Computed values

compound & symmetry & case & functional & remark & result & expt. \\
\hline
lithium metagermanate & Cmc2$_1$, orthorhombic & (100) slab, 9.7 Å film & MACE-MPA-0 (machine-learned potential) & - & E$_{surf}$ 0.61 J/m2 & - \\
IrPt$_2$NiAl$_4$ & Pmm2, orthorhombic & aluminum-site cadmium (next to 6 Al, 2 Ir and 6 Pt), 25% Cd & PBEsol & - & unit-cell parameter a 2.916 Å; cell length b 4.361 Å; lattice parameter c 9.043 Å; average distance from the dopant site to its 14 nearest neighbors 2.937 Å; atomic volume change ΔΩ/Ω$_0$ 6.414 % & - \\
AlVC$_2$ & P6$_3$mc, hexagonal & - & revPBE & doubtful & orientationally averaged effective hole mass (harmonic average) 1.285 m0 & - \\
lithium zinc antimonide & Pmmn, orthorhombic & under +0.5% of biaxial strain in the (100) plane & PBE & - & N(E) within ~0.4 eV of E$_F$ 0.105 states/eV per atom & - \\
NiAs$_2$O$_4$ & P4$_2$/mbc, tetragonal & arsenic-site tin, 1 in 8 & PBEsol & - & theoretical E$_{gap}$ (HOMO-LUMO) 0.000 eV & - \\
Ti$_2$AlSi$_3$ & Amm2, orthorhombic & - & PBEsol & - & N(E) within ~0.2 eV of E$_F$ 0.356 states/eV per atom & - \\
LuYO$_3$ & P3m1, trigonal & (11$\bar{2}$0) slab, 7.2 Å film & HSE06@PBE & - & conduction band minimum below the vacuum level 1.45 eV & - \\
Rh2O3(II)-type aluminum(III) oxide & - & (100) slab, 14.2 Å film & LDA & doubtful: it includes the strain energy of another functional's geometry & E$_{surf}$ 1.64 J/m2 & Al2O3 (phase not stated): mean surface energy 0.905 J/m² (polycrystal) \\
WC-type niobium(III) nitride & P$\bar{6}$m2, hexagonal & (11$\bar{2}$0) slab, 4.4 Å film & PW91 & - & electron work function 3.86 eV & NbN (phase not stated): work function 3.92 eV \\
Cs3TaO8 & I-42m & - & LDA & - & V/N 17.3 Å³/atom & - \\
niobium monoarsenide & I4$_1$md, tetragonal & - & SevenNet-l3i5 (machine-learned potential) & - & V/N 17.9 Å³/atom & volume 17.39 Å³/atom (diffraction) \\
Co$_2$SbAsS$_2$ & P2$_1$, monoclinic & - & PBE & - & orientationally averaged effective hole mass (harmonic average) 0.526 m0 & - \\
BeZnO$_2$ & I$\bar{4}$2d, tetragonal & - & PBE & - & V/N 9.2 Å³/atom & - \\
B4 magnesium monoxide & - & (11$\bar{2}$0) slab, 16.5 Å film & r²SCAN & - & E$_{surf}$ 1.55 J/m2 & MgO (phase not stated): surface energy 1.2 J/m² (single crystal, 77 K, approximate mean effective surface energy to initiate cleavage, pre-cracked and tested at -196 C, double-cantilever beam cleavage) \\
face-centered cubic elemental ruthenium & - & neutral nitrogen interstitial, 27-atom cell, from the pure elements & PET-OMat-S (machine-learned potential) & - & E$_f$ 0.52 eV & - \\
IrO2 & P42/mnm & (100) surface, 6.7 Å film & PBEsol & - & mean nearest-neighbour distance 1.947 Å; slab thickness between the outermost nuclei 6.489 Å; shortest nearest-neighbor distance 1.943 Å & - \\
Ga$_6$BiPO$_{14}$ & R3m, rhombohedral & - & WC & doubtful: it includes the strain energy of another functional's geometry & excess enthalpy over a mechanical mixture of R3m Ga$_3$PO$_7$ and R3m Ga$_3$BiO$_7$ 19.08 meV/atom & - \\
Cs$_8$Mg$_4$Sb$_3$AsI$_4$ & P1, triclinic & - & LDA & - & mean interatomic distance between antimony and its 2 nearest neighbouring atoms 2.712 Å & - \\
YScF$_6$ & Fm$\bar{3}$m, cubic & - & PBE & doubtful: it includes the strain energy of another functional's geometry & E$_{form}$ -4.10 eV atom⁻¹ & - \\
ordered Hf$_{0.5}$Zr$_{0.5}$N & P4/mmm, tetragonal & (110) slab, 6.8 Å film & PBEsol & - & E$_{surf}$ 1.63 J/m2 & - \\
Rb$_3$Ge$_3$BrCl$_2$I$_6$ & Cm, monoclinic & - & HSE06@PBE & - & theoretical energy gap 0.93 eV & - \\
ordered W$_{0.5}$Mo$_{0.5}$SeTe & Pm, monoclinic & two-dimensional (2D) nanosheet, 1 layer & PBEsol & - & theoretical energy gap 1.27 eV & - \\
Li$_2$AgSn$_2$ & I4$_1$/amd, tetragonal & (001) slab, 5.0 Å film & PBEsol & - & E$_{surf}$ 0.95 J/m2 & - \\
Ga$_2$BiSe$_4$ & P4/nnc, tetragonal & - & LDA & doubtful: it includes the strain energy of another functional's geometry & E$_{form}$ -0.49 eV atom⁻¹ & - \\
NbCo$_6$Ge$_6$ & P6/mmm, hexagonal & (10$\bar{1}$1) slab, 3.7 Å film & r²SCAN & - & N(E) within ~0.2 eV of E$_F$ 0.735 states/eV per atom & - \\
SnGeSi & P3m1 & neutral Si vacancy (next to 3 Ge and 1 Sn), 24-atom cell & PBEsol & - & mean outward relaxation of the nearest neighbours around the defect -0.347 Å; maximum atomic displacement in the host lattice 0.985 Å & - \\
rock-salt calcium monotelluride & Fm$\bar{3}$m, cubic & (110) slab, 6.7 Å film & PBE+D3(BJ) & - & ionization potential (IP) 3.92 eV & - \\
SnSi5 & P3m1 & neutral Si vacancy (site 2 of 5), 24-atom cell & SCAN & - & theoretical E$_{gap}$ (HOMO-LUMO) 0.000 eV & - \\
InGa$_2$P$_3$ & I$\bar{4}$m2, tetragonal & (100) slab, 5.9 Å film & HSE06@PBE & - & theoretical energy gap 0.91 eV & - \\
SnSi7 & Cmm2 & - & PET-MAD-S 1.6 (machine-learned potential) & - & V/N 23.0 Å³/atom & - \\
orthorhombic nickel monogermanide & Pnma, orthorhombic & (001) slab, 11.5 Å film & PBE & - & electron work function 4.39 eV & - \\
zinc zirconate & R3c, rhombohedral & zinc-site aluminum, 1 in 8 & SevenNet-0+D3(BJ) (machine-learned potential) & - & energy of substitution -3.13 eV & - \\